Zr₃Tl (space group #223) / r²SCAN / ΔHf -0.17 eV per atom
Ba₂Hg₂O₃I₂ (space group #2) / HSE06 / calculated Eg 3.21 eV
kesterite copper zinc silicon sulfide (space group #82) / r²SCAN / net magnetization 0.00 Bohr magnetons per atom
Co₂Cr₃RhS₈ (space group #166) / r²SCAN / volume per atom 17.2 Å3/atom
Tl₂TeI₆ (space group #14) / r²SCAN / shear modulus μ 4 GPa / Young's modulus E 12 GPa
NaGdF4 (space group I41/a) / PBE / volume per atom 14.4 Å3/atom
Ho₆AuSi₂ (space group #174) / the learned potential PET-OMat, at its own relaxed structure and not DFT's / V0 (MLIP-relaxed structure) 24.95 Å3/atom / MLFF-predicted E_form after MLFF relaxation -0.560 eV per atom / ΔE_MLIP vs. competing phases (all phases MLIP-relaxed) 69 meV/atom
PdBi (space group #191) / PBE / net magnetization 0.00 Bohr magnetons per atom
CeIr₃ (space group #194) / PBE / net magnetization 0.00 Bohr magnetons per atom
CsNb₄Br₁₁ (space group #51) / r²SCAN+rVV10 / current spin polarization along the optimal direction 0.0 % / max. AM spin splitting 0.00 eV / mean altermagnetic spin-splitting energy ⟨ΔE⟩ 0.000 eV
ScNi₂Zn₃ (space group #191) / r²SCAN / volume per atom 14.3 Å3/atom
Sr2NiRhO6 (space group Fm-3m) / r²SCAN / net magnetization 0.50 Bohr magnetons per atom
LiBF4 (space group I-4) / r²SCAN / volume per atom 14.7 Å3/atom; vs experimental value: LiBF4 (P3121): volume 12.67 Å³/atom (200 K, diffraction)
CASN (space group #9) / r²SCAN+U ΔSCF estimate / estimated energy gap from the Eu²⁺ 5d level to the bottom of the conduction band 0.66 eV
MgCd2S3 (space group Cmc21) / r²SCAN+rVV10 / shear modulus μ 17 GPa / Young's modulus E 47 GPa
lithium zinc germanate (space group #121) / HSE06 / net magnetization 0.00 Bohr magnetons per atom
K₂OsTaO₆ (space group #123) / r²SCAN / ΔHf -2.19 eV per atom
KPdBi₂ (space group #129) / PBE / ΔHf -0.24 eV per atom
Y₃Ir₂ (space group #127) / r²SCAN / net magnetization 0.00 Bohr magnetons per atom
CsLu₂F₇ (space group #65) / an optimally tuned hybrid with spin-orbit coupling / calculated Eg 11.80 eV
silver pyrovanadate (space group #148) / r²SCAN+rVV10 / calculated Eg 2.11 eV
HfZn (space group Pm-3m) / r²SCAN / crystal density 11.49 g/cm³ / decomposition energy (negative if stable) 10 meV/atom / cohesive energy (E_coh) 4.15 eV per atom / DOS at the Fermi level 0.23 per eV per atom
LuTa₄B₅ (space group #63) / PBE / ΔHf -0.74 eV per atom
bismuth phosphate (space group #11) / PBE / crystal density 5.94 g/cm³ / decomposition energy (negative if stable) -82 meV/atom / cohesive energy (E_coh) 5.01 eV per atom; vs experimental value: density 6.323 g/cm³
Na₄TlCl₅ (space group #87) / r²SCAN+rVV10 / volume per atom 24.2 Å3/atom
CsCuCl2 (space group Amm2) / r²SCAN+rVV10 / volume per atom 28.4 Å3/atom
NbPtIn (space group #189) / r²SCAN / crystal density 12.50 g/cm³ / decomposition energy (negative if stable) 203 meV/atom / cohesive energy (E_coh) 5.19 eV per atom / DOS at the Fermi level 0.77 per eV per atom
Th(PO₄)F (space group #11) / HSE06 / calculated minimum direct band gap 7.07 eV
Cu₂NiO₄ (space group #2) / r²SCAN+U / net magnetization 0.00 Bohr magnetons per atom
lithium niobate (space group #46) / HSE06 / calculated Eg 3.48 eV; vs experimental value: LiNbO3 (R3c): optical gap 3.91 eV (UV absorption edge at an absorption coefficient of 20 cm-1)
vanadium monoxide (space group #12) / r²SCAN / volume per atom 9.7 Å3/atom; vs experimental value: VO (Fm-3m): volume 8.74 Å³/atom (diffraction)
NaBa₂AsTe (space group #129) / r²SCAN+rVV10 / ΔHf -1.36 eV per atom